{"compound": "CaMgMo2N6", "space_group": "P1", "system": "+2% biaxial strain in the (010) plane, other dimensions held", "method": "vdW-DF", "conduction-band effective mass [m₀]": 0.85}
{"compound": "BaFeO6Te", "space_group": "P312", "method": "r2SCAN meta-GGA", "formation enthalpy [eV atom⁻¹]": -1.85}
{"compound": "C2H6Br5SeTa", "space_group": "Cmc2_1", "method": "rVV10", "remark": "without LO-TO splitting", "highest phonon wavenumber at q = 0 (without LO–TO splitting) [cm⁻¹]": 3092}
{"compound": "CoF6In", "space_group": "R-3", "method": "HSE06 hybrid DFT", "maximum atom-resolved spin moment [μ_B]": 3.335}
{"compound": "MoSeTe", "space_group": "Pm", "method": "MS1", "remark": "doubtful: it includes the strain energy of another functional's geometry", "formation enthalpy [eV atom⁻¹]": -0.36}
{"compound": "Tl2H4AsPO8", "space_group": "C2", "method": "r2SCAN meta-GGA", "formation enthalpy [eV atom⁻¹]": -1.45}
{"compound": "B2CaPt6", "space_group": "P6/mmm", "system": "external pressure of 1.5 GPa", "method": "r2SCAN+SOC", "average DOS within approximately ±0.2 eV of the Fermi level [states/eV per atom]": 0.289}
{"compound": "cesium hexafluoroiodate(V)", "space_group": "R-3m", "method": "AM05", "remark": "doubtful", "conduction-band effective mass [m₀]": 2.83}
{"compound": "HgPbF6", "space_group": "P-3", "method": "SevenNet-0 (machine-learned potential)", "Hill-averaged shear modulus G_H [GPa]": 8.02, "VRH Young's modulus [GPa]": 19.12, "c11 [GPa]": 19.88, "c12 [GPa]": 0.19, "c13 [GPa]": 8.75, "c33 [GPa]": 21.38}
{"compound": "Hf2Ir", "space_group": "I4/mcm", "method": "DFT (PBEsol)", "formation enthalpy [eV atom⁻¹]": -0.71}
{"compound": "Mn3GeSn2", "space_group": "P6/mmm", "system": "spins ferromagnetic", "method": "r2SCAN meta-GGA", "formation enthalpy [eV atom⁻¹]": -0.03}
{"compound": "FeH3Na", "space_group": "P6_3/mmc", "system": "parallel spins", "method": "r2SCAN meta-GGA", "average DOS within approximately ±0.4 eV of the Fermi level [states/eV per atom]": 0.327, "electron spin polarization in an energy window around E_F [%]": -66.28}
{"compound": "BeHg2Se5Zn2", "space_group": "R3m", "method": "PET-OMat-S (machine-learned potential)", "formation enthalpy [eV atom⁻¹]": -0.45}
{"compound": "tetragonal TlInTe2", "space_group": "I4/mcm", "system": "-3% biaxial strain in the (100) plane", "method": "PET-OMat-S (machine-learned potential)", "strain energy per atom [meV atom⁻¹]": 7.579, "mean in-plane stress (negative in compression) [GPa]": -1.250}
{"compound": "Al3CoCu3", "space_group": "R3m", "method": "PET-OMat-S (machine-learned potential)", "remark": "without LO-TO splitting", "highest phonon wavenumber at q = 0 (without LO–TO splitting) [cm⁻¹]": 339}
{"compound": "H12O9TeZn", "space_group": "R3", "system": "external pressure of 3 GPa", "method": "HSE06 hybrid DFT", "V/N [Å^3/atom]": 8.4}
{"compound": "cubic perovskite barium plumbate", "method": "MS2", "average DOS within approximately ±0.2 eV of the Fermi level [states/eV per atom]": 0.158}
{"compound": "C6H6N2O2Se", "space_group": "P-1", "method": "rVV10", "conduction-band effective mass [m₀]": 2.34}
{"compound": "Co7Ge", "space_group": "Fm-3m", "method": "PET-OMat-S (machine-learned potential)", "V/N [Å^3/atom]": 11.1}
{"compound": "Ni4RhTa", "space_group": "F-43m", "system": "ε_biax = -2% in the (111) plane", "method": "PET-OMat-S (machine-learned potential)", "V/N [Å^3/atom]": 11.9}
{"compound": "AlIr3Pd3Pt", "space_group": "C2/c", "system": "using the Ni3PtPd3Al cell parameters", "method": "DFT (PBEsol)", "theoretical E_g [eV]": 0.00}
{"compound": "CuHgTe3Tl", "space_group": "Cm", "system": "using the CuHgInTe3 cell parameters", "method": "r2SCAN meta-GGA", "Hill-averaged shear modulus G_H [GPa]": 16.27, "VRH Young's modulus [GPa]": 43.79, "Poisson's ratio (Voigt–Reuss–Hill average)": 0.346, "longitudinal sound velocity v_l (polycrystalline) [km s⁻¹]": 3.061, "speed of sound (shear waves, polycrystal) [km s⁻¹]": 1.486, "θ_D^el [K]": 156.6}
{"compound": "austenitic FeGaNi2", "system": "up-up-down-down antiferromagnetic order", "method": "DFT (PBEsol)", "remark": "doubtful", "average DOS within approximately ±0.4 eV of the Fermi level [states/eV per atom]": 1.058, "ΔE vs. the FM-start solution [meV per Fe atom]": 80.17}
{"compound": "CdCl6Ge", "space_group": "R-3", "method": "HSE06 hybrid DFT", "V/N [Å^3/atom]": 23.7}
{"compound": "Co2PdSe4", "space_group": "P1", "system": "P1 atomic arrangement", "method": "r2SCAN+rVV10", "remark": "doubtful: it includes the strain energy of another functional's geometry", "ΔE relative to the C2/m configuration [meV atom⁻¹]": 28.78}
{"compound": "ClN3Pb", "space_group": "P2_1/m", "method": "evGW0@PBEsol", "theoretical lowest direct bandgap [eV]": 4.270, "median ħω of optical transitions [eV]": 6.951}
{"compound": "AlLaO6P2", "space_group": "R-3m", "system": "external pressure of 5 GPa", "method": "HSE06 hybrid DFT", "theoretical lowest direct bandgap [eV]": 4.393, "m_h* (harmonic average over directions) [m₀]": 1.637}
{"compound": "niobium(II) sulfide", "space_group": "P4/nmm", "method": "vdW-DF3-opt2", "remark": "doubtful", "mean Fermi velocity ⟨v_F⟩ [10⁵ m/s]": 4.508}
{"compound": "F4GaH2K3", "space_group": "C2/m", "method": "vdW-DF-C09", "remark": "doubtful", "m_h* (harmonic average over directions) [m₀]": 2.683}
{"compound": "xenon", "space_group": "P6_3/mmc", "system": "external pressure of 6 GPa", "experimental value": "Xe (Fm-3m) at ambient pressure: optical gap = 8.36 eV (n=1 exciton in VUV absorption)", "method": "HSE06+D3", "theoretical E_g [eV]": 7.70}
{"compound": "BaYPdNiO5", "space_group": "P4mm", "method": "revTPSS", "remark": "doubtful: it includes the strain energy of another functional's geometry", "formation enthalpy [eV atom⁻¹]": -1.90}
{"compound": "PbSe2", "space_group": "Pbcn", "method": "r2SCAN meta-GGA", "cell length a [Å]": 5.352, "length of lattice vector b [Å]": 8.456, "c-axis length [Å]": 8.271, "volumetric mass density [g/cm³]": 6.479, "average distance from each atom to its closest neighbor [Å]": 2.620}